Computed values

Q: What does vdW-DF-C09 give for tetragonal MgC₂ in No. 136?
A: The mean electron effective mass is 0.42 m_e.

Task: estimate the TASK result for BiO2 in C2/c.
Answer: computed band gap 1.81 eV
As measured, it has an optical gap of 2.0 eV (monoclinic, powder, UV-Vis diffuse reflectance).

Q: What does CAM-B3LYP give for monoclinic BaLaFeSnO₆ in No. 7 (remark: not the ground state)?
A: The largest spin moment on one atom is 4.180 μB.

Task: estimate the hybrid DFT (HSE06) result for rhombohedral ordered Zr₀.₅Ti₀.₅PdSi in No. 160 (+1.6% biaxial strain in the (11-20) plane).
Answer: strain normal to the (11-20) plane -1.328 %

Q: What does DFT (PBEsol) give for rhombohedral CoSnO₃ in No. 148?
A: The volume is 11.2 Å³/atom.

Q: What does vdW-DF3-opt2 give for RuP in Pnma?
A: The density of states within about 0.2 eV of the Fermi level is 0.559 states/eV per atom.

Task: estimate the PBE0-1/3 result for Cu4InGaAl2S8 in Amm2 (+2% uniaxial strain along [100], other dimensions held).
Answer: computed band gap 3.22 eV

Task: estimate the rev-vdW-DF2 result for triclinic GaCl₃ in No. 2 (at 8 GPa).
Answer: median energy of the optical transitions 8.426 eV

Task: estimate the rev-vdW-DF2 result for triclinic C₂H₄FNS in No. 2 (at 3 GPa) (remark: doubtful: this method may have relaxed the cell to another structure than the given one).
Answer: volume 9.3 Å³/atom

Q: What does hybrid DFT (HSE06) give for orthorhombic Ag₅PO₄F₂ in No. 38 (+1.5% uniaxial strain along [100])?
A: The longest distance from F to its first shell of neighbours is 2.640 Å and the mean transverse strain is -0.694 %.

Q: What does r2SCAN+rVV10 give for triclinic C₅₂H₄₆Se₄ in No. 2?
A: The formation energy is 0.02 eV/atom.

Q: What does PET-OMAD-S (machine-learned potential) give for tetragonal ordered Ga₀.₂Al₀.₈As in No. 119 (+1% uniaxial strain along [110])?
A: The volume is 22.9 Å³/atom.

Task: estimate the DFT (r2SCAN) result for Lu5Se4S in I4/mmm (-3% biaxial strain in the (001) plane).
Answer: volume 20.9 Å³/atom

Q: What does DFT-LDA give for cubic MnTe₂ in No. 227?
A: The volume is 24.0 Å³/atom.
When MnTe2 (Pa-3) is measured, the volume is 27.89 Å³/atom (diffraction).

Q: What does rVV10 give for monoclinic C₅H₅Br₅ in No. 14 (at 2 GPa)?
A: The lowest optical phonon at the zone centre (negative if imaginary) is 34.49 cm⁻¹.

Task: estimate the WC result for hexagonal Y₃MnAl₃SiGe in No. 174 (no spin) (remark: doubtful: it includes the strain energy of another functional's geometry).
Answer: energy relative to the ferromagnetic start 204.5 meV per Mn atom